Crystal  Space group  System  Method  Result  experimental value
Cs2LiRhF6  P-3m1, no. 164  -1% uniaxial strain along [11-20]  PET-MAD-S 1.6 (machine-learned potential)  energy relative to the unstrained cell 0.207 meV/atom; uniaxial stress, positive in tension -0.396 GPa  -
YGe2  Cmcm, no. 63  -  BEEF-vdW  volume 21.7 Å³/atom  -
KInSe2  R-3m, no. 166  -  r2SCAN  mean electron mass 0.17 m_e  -
Ca5Pb4Al  P4/mmm, no. 123  -  r²SCAN+SOC  density of states within about 0.2 eV of the Fermi level 0.370 states/eV per atom  -
Pb3Sc2Cr2As2O5  I4/mmm, no. 139  -  PBEsol+DMFT  largest lasting moment of a d shell in the paramagnet 3.461 μB; largest instantaneous moment of a d shell 3.737 μB  -
cadmium metasilicate  R-3, no. 148  -  WC  volume 10.5 Å³/atom  CdSiO3 (P21/c): volume = 12.62 Å³/atom (293 K, diffraction)
MgCd2Sc6In3  C2/m, no. 12  -  r²SCAN+SOC  density of states within about 0.4 eV of the Fermi level 0.725 states/eV per atom  -
VCu  P4/mmm  on the lattice of VNi  v2-sregTM  density of states within about 0.2 eV of the Fermi level 1.084 states/eV per atom; mean Fermi velocity 3.881 10⁵ m/s  -